At the HSE06 level, Nb5Fe4Au (space group P4/mmm) shows a computed bandgap of 0.00 eV.

According to HSEsol, Hg5BeS4Te2 (space group P3m1, trigonal) has a computed bandgap of 0.00 eV.

At the HSE06 level, Bi3Cd4Cs (space group P4/mmm, tetragonal) (+2.4% [110] uniaxial strain) shows a computed bandgap of 0.00 eV.

At the PBEsol+DMFT level, In4Rh2Mn (space group P4/mmm, tetragonal) shows a computed bandgap of 0.00 eV.

At the HSE12s level, Au2InSn (space group P4/mmm) (on the lattice of Au2AgSn) shows a computed bandgap of 0.00 eV.

At the MGGAC level, MoRh6Sn (space group P4/mmm) (+2% biaxial strain in the (001) plane) shows a computed bandgap of 0.00 eV.

At the HSE12s level, AgNiRhRu (space group Cmm2, orthorhombic) shows a computed bandgap of 0.00 eV.

At the HSE06 level, HgSn2Pb2Te5 (space group P1, triclinic) shows a computed bandgap of 0.00 eV.

According to HSE06, AgAuIn4 (space group Amm2) has a computed bandgap of 0.00 eV.

According to LDA, Ni2YB2C (space group I4/mmm, tetragonal) (under +4.5% shear between [001] and [100]) has a computed bandgap of 0.00 eV. Experimentally, unstrained Ni2YB2C (I4/mmm) has a band gap of 0 eV (a metal, no gap).

At the HISS level, CaBe2Ge2-type Co2UP2 shows a computed bandgap of 0.00 eV.

According to DD-r2SCANH, C8H4N2S2 (space group P21/c) has a computed bandgap of 4.86 eV.

At the r2SCAN level, In4BAs3Sb2 (space group Cm, monoclinic) ((001) biaxial strain, ε = +1%) shows a computed bandgap of 0.00 eV.

According to revPBE0, Bi2O2Se (space group I4/mmm, tetragonal) (-1.6% [100] uniaxial strain) has a computed bandgap of 1.83 eV.

According to AM05, NbHf2AlO8 (space group I-4m2, tetragonal) (-2.4% (001) biaxial strain, out-of-plane dimension fixed) has a computed bandgap of 2.56 eV.

According to HSE06, Cd2PbRb2Se4 (space group C2/m, monoclinic) (under an applied pressure of 6 GPa) has a computed bandgap of 1.91 eV.

According to N12, ordered Zr0.5Ti0.5SnSe (space group P4mm, tetragonal) (under an applied pressure of 1 GPa) has a computed bandgap of 0.00 eV.

At the HSEsol level, ordered Zn0.5Cd0.25Hg0.25Se (space group I-42m, tetragonal) shows a computed bandgap of 1.30 eV.

According to r2SCAN, Au2AsPO8 (space group P-4, tetragonal) has a computed bandgap of 2.16 eV.

According to r2SCAN, Sn4AuNi (space group P4/mmm, tetragonal) (keeping the NiAuIn4 lattice) has a computed bandgap of 0.00 eV.

At the HSE03 level, CdHgZn3Se5 (space group Imm2) (+3% biaxial strain in the (001) plane) shows a computed bandgap of 1.28 eV.

According to HSE06+D3, C4H12Br4FeP (space group F-43m) (remark: doubtful: the step to a band edge, which was taken from another method's bands, may not hold here) has a computed bandgap of 3.19 eV.

At the HSE06 level, Bi2FeTa6 (space group P-62m, hexagonal) (keeping the Zr6FeBi2 lattice) shows a computed bandgap of 0.00 eV.

According to r2SCAN, Sc5RbTe8 (space group C2/m, monoclinic) (+2% [100] uniaxial strain) has a computed bandgap of 0.68 eV.